Simulation summary

Measurements on NiSi2 (Fm-3m) find a volume of 13.17 Å³/atom (diffraction).
Q: What does r2SCAN+rVV10 give for CaF2-type NiSi2?
A: The volume per atom is 13 A^3/atom.

Task: estimate the r2SCAN result for NiPd2F6 in P4_2/mnm, No. 136.
Answer: volume per atom 13 A^3/atom

Task: estimate the r2SCAN result for TaW4C5 in R-3m, No. 166 (without spin polarization).
Answer: volume per atom 10 A^3/atom

Task: estimate the r2SCAN+U result for NaLa3V4O12 in P1, No. 1.
Answer: volume per atom 12 A^3/atom

Q: What does r2SCAN give for BaSnF4 in P2_1/c, No. 14?
A: The volume per atom is 20 A^3/atom.

Q: What does r2SCAN give for Ta3Re in Fm-3m, No. 225?
A: The volume per atom is 17 A^3/atom.

Task: estimate the r2SCAN result for Li4SiTe4 in I-42m, No. 121.
Answer: volume per atom 29 A^3/atom

Q: What does PBE give for Ta2CoB2 in P4/mbm, No. 127?
A: The volume per atom is 11 A^3/atom.

Task: estimate the PBE result for LiVO2 in Cm, No. 8.
Answer: volume per atom 9 A^3/atom

Q: What does r2SCAN give for Mn4Au5Sn4 in P-43m, No. 215?
A: The volume per atom is 21 A^3/atom.

Q: What does r2SCAN give for ThTe2Se in P2_1/m, No. 11?
A: The volume per atom is 34 A^3/atom.

Q: What does r2SCAN+rVV10 give for BaGdTe2I in Pnma?
A: The volume per atom is 39 A^3/atom.

Task: estimate the r2SCAN+rVV10 result for HgAsO3 in P-31m.
Answer: volume per atom 16 A^3/atom

Q: What does HSE06 give for CuPS in Pnma, No. 62?
A: The volume per atom is 18 A^3/atom.

Q: What does r2SCAN give for K2Lu2MnO5 in P3m1, No. 156?
A: The volume per atom is 15 A^3/atom.

In the lab, MgH2 (P42/mnm) shows a volume of 10.27 Å³/atom (diffraction).
Task: estimate the r2SCAN result for MgH2 in P4/nmm, No. 129.
Answer: volume per atom 8 A^3/atom

Task: estimate the r2SCAN result for BeAlB2 in P3m1, No. 156.
Answer: volume per atom 9 A^3/atom

Task: estimate the HSEsol result for Rb2AgAuCl6 in I4/mmm, No. 139.
Answer: volume per atom 28 A^3/atom

Task: estimate the PBE result for LuScPdPt in F-43m.
Answer: volume per atom 19 A^3/atom

Task: estimate the PBE result for UCu2Ge2 in I4/mmm, No. 139.
Answer: volume per atom 17 A^3/atom

Task: estimate the r2SCAN+U result for Li2V3O7 in P1, No. 1.
Answer: volume per atom 10 A^3/atom

Q: What does r2SCAN give for Na3SnF5 in P2/m, No. 10?
A: The volume per atom is 16 A^3/atom.

Q: What does r2SCAN give for ThTiO4 in I4_1/a, No. 88?
A: The volume per atom is 13 A^3/atom.

Q: What does r2SCAN+rVV10 give for LaWO3N in Cc, No. 9?
A: The volume per atom is 14 A^3/atom.

Task: estimate the r2SCAN result for LiYb2ZnIn2 in P-6m2, No. 187.
Answer: volume per atom 23 A^3/atom

Experiment gives V2O5 (Pmmn) a volume of 12.65 Å³/atom (diffraction).
Task: estimate the r2SCAN result for B-V2O5 in C2/c.
Answer: volume per atom 10 A^3/atom

In the lab, Na2GeTeO6 (P-31c) shows a volume of 11.96 Å³/atom (diffraction).
Q: What does r2SCAN give for Na2GeTeO6 in R3, No. 146?
A: The volume per atom is 12 A^3/atom.

Task: estimate the r2SCAN result for Rb2Pt in Fm-3m.
Answer: volume per atom 40 A^3/atom

Q: What does r2SCAN+rVV10 give for Cs2FeAuCl6 in I4/mmm, No. 139?
A: The volume per atom is 27 A^3/atom.

Task: estimate the PBE result for BeTi2O4 in F-43m.
Answer: volume per atom 9 A^3/atom

Q: What does r2SCANh give for La2Nb2N5F in Cm, No. 8?
A: The volume per atom is 14 A^3/atom.

Q: What does r2SCAN+rVV10 give for Rb2CuGaBr6 in I4/m?
A: The volume per atom is 28 A^3/atom.